First-principles data

According to HSE, the neutral Ti(Ta) defect in hexagonal titanium tantalum carbide Ti3TaC2 (P63/mmc, #194) (cell size N_atoms = 48) has a density of states within about 0.4 eV of the Fermi energy of 0.454 states/eV per atom.

According to HSE12s, a (1 0 0)-oriented monoclinic magnesium tin iron fluoride MgSnFeF6 surface (C2, #5) (10.5 Å thick) has a maximum spin magnetic moment on a single atom of 3.597 Bohr magnetons.

As measured, undoped Si (Cmcm) has a band gap of 1.29 eV (powder, optical absorption edge). At the DD-RSH-CAM level, the Ti(Si) defect (site 3 of 3) in open-framework silicon (Si24) (substituted fraction x = 1/36) shows a calculated largest gap near E_F of 0.929 eV and a calculated HOMO-LUMO gap of 0.929 eV.

According to GGA-PBEsol, hexagonal Sc-Pd-Ga compound Sc3PdGa5 (P-62m, #189) has an enthalpy of formation of -0.78 eV atom⁻¹.

At the r²SCAN level, B substituting for Si in BeAg2SiS4 (I-4) (1 in 5) shows a cell length a of 5.596 Å, a lattice constant c of 9.552 Å, an average nearest-neighbor distance at the 4-coordinate dopant site of 1.945 Å and a relative change in mean atomic volume of -2.164 %.

According to r²SCAN, a slab model of the (001) surface of Co-Ag-Cu compound Co2Ag2Cu (thickness ≈ 11 Å, indices referred to the ordered cell, Ni substituted for the outermost Ag) has an electron work function of 4.62 eV.

At the r2SCAN+D3(BJ) level, tetragonal Ta-Ru compound Ta4Ru (I4/m, #87) shows an enthalpy of formation of -0.25 eV atom⁻¹.

According to LDA, orthorhombic Cr-Ir-Ru compound CrIr3Ru2 (Amm2, #38) (remark: doubtful: it includes the strain energy of another functional's geometry) has a mixing energy relative to CrRu5 and CrIr5 in the Amm2 structure of -90.97 meV per atom.

According to r²SCAN, a (10-10)-oriented rhombohedral Sc-Pt-In compound Sc3Pt4In surface (R-3m, #166) (5.3 Å thick) has a density of states within about 0.2 eV of the Fermi energy of 0.565 states/eV per atom.

According to TM, the Zr(Ti) defect (14-fold site) in trigonal Ti-Sn compound Ti10Sn7 (P-31m, #162) (substituted fraction x = 1/20) (remark: doubtful: it includes the strain energy of another functional's geometry) has a substitution energy of -0.14 eV.

According to r²SCAN, the (010) surface of CoPdNi3 (Cm) (7.6 Å film) has an electron work function of 4.30 eV.

According to r2SCAN+rVV10, the Be(Si) defect (site 2 of 2) in orthorhombic iron disilicide (Cmce, #64) (substituted fraction x = 1/16) has a total magnetic moment per cell of 1.967 Bohr magnetons and a maximum spin magnetic moment on a single atom of 1.256 Bohr magnetons.

According to r²SCAN, the Sb(Se) defect in a sheet of In2S2Se (with 11.1% antimony) has a separation of the outermost nuclei along the surface normal of 6.442 Å, an average nearest-neighbor distance at the 6-coordinate dopant site of 3.043 Å and a change in the in-plane area per atom of 0.091 %.

At the HSE level, a (1 0 1)-oriented tetragonal Ca-Y-Au compound CaY2Au3 surface (P4/mmm, #123) (10.1 Å thick) (remark: doubtful: it includes the strain energy of another functional's geometry) shows a γ_surf of 1.14 J/m^2.

According to r²SCAN, the Cl(Te) defect in hexagonal Sc10Sb3Te3 (P-62m, #189) (substituted fraction x = 1/6) has a substitution energy of 0.93 eV.

At the r²SCAN level, a (0 1 0)-oriented monoclinic ZrMo3C2N2 surface (C2/m, #12) (4.4 Å thick) shows a density of states within about 0.2 eV of the Fermi energy of 0.435 states/eV per atom.

According to LDA, tetragonal copper germanide (I4/mmm, #139) (remark: doubtful: it includes the strain energy of another functional's geometry) has an enthalpy of formation of 0.00 eV atom⁻¹.

According to GGA-PBEsol, a (11-20)-oriented rhombohedral zirconium vanadium carbide ZrV3C4 surface (R-3m, #166) (6.0 Å thick) has a γ_surf of 3.10 J/m^2.

According to HSE, rhombohedral CaYPS (R3m, #160) has a calculated energy band gap of 1.24 eV.

According to r²SCAN, a (1 1 0)-oriented tetragonal Ir-Rh-Ni-Al compound IrRhNi2Al4 surface (P4/mmm, #123) (6.2 Å thick) has an average distance from each atom to its closest neighbor of 2.484 Å, a slab thickness between the outermost nuclei of 4.404 Å and a minimum distance between any two atoms of 2.397 Å.

According to r²SCAN, rhombohedral Zr2Ti2C3N (R-3m, #166) has a calculated energy band gap of 0.00 eV.

At the r²SCAN level, the (100) surface of WMo (P4/nmm) (8.9 Å film) (remark: doubtful) shows a density of states within about 0.2 eV of the Fermi energy of 0.786 states/eV per atom.

At the LDA level, the neutral V(Mg) defect (site 3 of 3) in monoclinic calcium magnesium selenide CaMg5Se6 (C2/m, #12) (cell size N_atoms = 36) (remark: doubtful) shows a total magnetic moment per cell of 0.324 Bohr magnetons and a maximum spin magnetic moment on a single atom of 0.047 Bohr magnetons.

At the SOGGA level, the (001) surface of Co8Ga (I4/mmm) (7.0 Å film) shows a density of states within about 0.2 eV of the Fermi energy of 1.135 states/eV per atom, a degree of spin polarisation around E_F of -69.06 % and a maximum spin magnetic moment on a single atom of 1.745 Bohr magnetons.

According to HSE, a (0 0 1)-oriented orthorhombic ordered Na0.8Li0.2I surface (Immm, #71) (11.2 Å thick) has an IP of 6.26 eV.

At the GGA-PBEsol level, Sr2SnO4 (Fddd) shows a Voigt–Reuss–Hill shear modulus of 28.93 GPa, a VRH-averaged elastic modulus E of 77.14 GPa, a Voigt-Reuss-Hill Poisson ratio ν_VRH of 0.333, a longitudinal sound velocity v_l (polycrystalline) of 4.865 km s⁻¹, an isotropic aggregate V_S of 2.434 km s⁻¹ and a θ_D from the mean sound velocity of 313.8 K.

In the lab, SnI2O6F2 (P21) shows a = 5.436, b = 9.91, c = 6.281 Å (293 K, X-ray diffraction, on the paper's own axes). At the HSE06+D3 level, monoclinic SnI2O6F2 (P21, #4) shows a cell length a of 5.443 Å, a unit-cell parameter b of 10.10 Å, a lattice constant c of 6.165 Å, a ρ of 5.129 g/cm^3, an average distance from each atom to its closest neighbor of 1.857 Å and an interaxial angle β in the conventional cell of 104.6 °.

At the r2SCAN+rVV10 level, the (100) surface of Sr2CoWO6 (I4/m) (8.3 Å film) (remark: not the ground state) shows an electron work function of 4.28 eV.

At the MACE-MPA-0 (machine-learned potential) level, a (0 0 1)-oriented orthorhombic Ir-Ni compound Ir2Ni surface (Immm, #71) (11.7 Å thick) shows a γ_surf of 3.35 J/m^2.

At the HSE level, a (11-20)-oriented rhombohedral barium thorium antimonide BaThSb2 surface (R-3m, #166) (9.2 Å thick) shows a calculated smallest valence-to-conduction band gap at the same k-point of 0.947 eV.

According to r²SCAN, the neutral Te(I) defect in triclinic AgIn2Te3I (P1, #1) (cell size N_atoms = 28) has a total magnetic moment per cell of 1 Bohr magnetons and a maximum spin magnetic moment on a single atom of 0.360 Bohr magnetons.

According to r2SCAN+D3(BJ)-ATM+SOC, a (10-10)-oriented hexagonal La-Pd-Cd compound LaPdCd surface (P-62m, #189) (6.6 Å thick) has an electron work function of 2.86 eV.